First-principles data

r2SCAN+D4 run on GeBr2 (space group P-3m1) finished: mean atomic volume = 29.6 Å3/atom; vs experiment: GeBr2 (P21/c): volume 30.49 Å³/atom (diffraction)
rev-vdW-DF2 run on SrI2 (space group Pnma) finished: mean atomic volume = 42.1 Å3/atom; vs experiment: volume 42.38 Å³/atom (diffraction)
r2SCAN+rVV10 run on BaSrSn (space group P4/nmm) finished: mean atomic volume = 41.9 Å3/atom
r²SCAN run on Li2AgGa3 (space group I4_1/amd) finished: mean atomic volume = 15.8 Å3/atom